Simulation summary

Formula; Symmetry; System; Functional; V/N [A^3/atom]; experimental value
marcasite FeS2; Pnnm; -1% biaxial strain in the (001) plane; PBE; 13; unstrained FeS2 (Pnnm): volume = 13.61 Å³/atom (diffraction)
BrF3; Cmc2_1, orthorhombic; (001) in-plane biaxial strain of -0.5%; PBE+D3(BJ); 17; unstrained BrF3 (Cmc21): volume = 16.07 Å³/atom (diffraction)